Simulation summary

[DFT (LDA)] hexagonal TaWTe4 [P-6m2], W-site Sb, site fraction 1/4 (remark: doubtful: it includes the strain energy of another functional's geometry): substitutional energy = 2.55 eV
[rev-vdW-DF2] C15 YIr2, Y-site Zr, 12.5% Zr substitution (remark: doubtful: the average over energy may be far from the value at the Fermi level itself, and can even change the other way): average DOS within approximately ±0.4 eV of the Fermi level = 0.762 states/eV per atom
[PW91] (101)-oriented tetragonal Ba122 surface, slab thickness = 7.6 Å (remark: doubtful): E_vac − EF = 3.21 eV; vs lab value: BaFe2As2 (122-type iron arsenide, I4/mmm): work function 1.8 eV ((001) face, photoemission spectroscopy)
[DFT-r2SCAN] (10-10)-oriented rhombohedral Y2CO surface [R-3m], slab thickness = 4.0 Å: average DOS within approximately ±0.2 eV of the Fermi level = 0.377 states/eV per atom
[DFT-PBEsol] Zr2N2O [Pnma], (001) surface, 8.4 Å film: theoretical Eg (direct) = 2.023 eV
[LDA+U] (010)-oriented monoclinic Li2MnO2F surface [Cc], slab thickness = 13.1 Å: EA = 4.19 eV
[AM05] orthorhombic hafnium germanate [Cmmm], Ge-site Si, site fraction 1/4 (remark: doubtful: it includes the strain energy of another functional's geometry): substitutional energy = -2.49 eV
[GFN1-xTB (tight binding)] ZrMoS4 [P-6m2] (remark: doubtful: it relaxed to a cell whose proportions differ from the given one's by over 8%): incompressibility = 53 GPa
[DFT-PBEsol] rhombohedral Co4GeSi3 [R3], Co-site Fe (next to 6 Co, 1 Ge and 6 Si), site fraction 1/16 (remark: doubtful): substitutional energy = 0.26 eV
[DFT-PBEsol] NaGeTaO5 [C2/c], neutral O vacancy (next to 1 Ge and 1 Ta), 32-atom cell: average nearest-neighbor outward relaxation at the defect site = -0.127 Å, largest displacement of a host atom = 0.387 Å
[EAM (force field)] (001)-oriented bcc iron surface, slab thickness = 4.3 Å: specific surface energy = 1.79 J m-2; vs lab value: Fe (Im-3m): mean surface energy 1.95 J/m²
[DFT-PBE] Nb2SC MAX phase, neutral C interstitial, 32 atoms/cell: average DOS within approximately ±0.4 eV of the Fermi level = 0.406 states/eV per atom
[DFT-PBEsol] rhombohedral Cu2InAlO4 [R-3m], neutral interstitial Li atom, 32 atoms/cell: theoretical widest DOS gap near the Fermi level EF = 0.352 eV, theoretical E_LUMO − E_HOMO = 0.000 eV
[DFT-PBEsol] rock-salt cadmium oxide, neutral Cd monovacancy, 32 atoms/cell: average nearest-neighbor outward relaxation at the defect site = 0.172 Å, largest displacement of a host atom = 0.172 Å
[DFT-PBEsol] (110)-oriented indium phosphide surface, slab thickness = 16.7 Å: IP = 5.18 eV; vs lab value: ionisation energy 5.69 eV ((110) face, photoelectric threshold)
[RPBE] (10-10)-oriented hexagonal vanadium nitride surface [P6_3/mmc], slab thickness = 4.8 Å: average DOS within approximately ±0.2 eV of the Fermi level = 0.941 states/eV per atom
[DFT-r2SCAN] FeNi2 [I4/mmm]: net spin moment = 1.41 Bohr magnetons per atom; vs lab value: FeNi2 (alloy, Fm-3m): saturation moment per atom 1.444 μB (2 K, SQUID)
[DFT-PBEsol] (11-20)-oriented rhombohedral Ga2Al3P4As surface [R3m], slab thickness = 5.8 Å: theoretical Eg (direct) = 0.364 eV
[DFT-PBEsol] orthorhombic Fe2CoNi3B6 [Amm2], Ni-site Cu (site 2 of 2), site fraction 1/6: average DOS within approximately ±0.4 eV of the Fermi level = 0.485 states/eV per atom, electron spin polarization in an energy window around EF = -14.03 %, total spin magnetic moment of the cell = 4.739 μB, highest spin magnetic moment among all atomic sites = 1.081 μB
[DFT-PBEsol] monoclinic BaSrRh4Ge4 [C2/m]: volume per atom = 19.4 Å^3/atom
[PBE0@PBE] (001)-oriented monoclinic BaSeS3 surface [P2_1/m], slab thickness = 6.8 Å: theoretical band gap = 2.97 eV
[DFT (LDA)] (001)-oriented orthorhombic W2MoSi6 surface [Immm], slab thickness = 14.5 Å (remark: doubtful: it includes the strain energy of another functional's geometry): specific surface energy = 3.16 J m-2
[vdW-DF] trigonal Ga2AlAsSb2 [P3m1], Al-site Si, site fraction 1/4 (remark: doubtful: it includes the strain energy of another functional's geometry): substitutional energy = 1.46 eV
[DFT-PBEsol] (110)-oriented tetragonal Na2BrCl surface [P4/mmm], slab thickness = 8.7 Å: theoretical Eg (direct) = 4.623 eV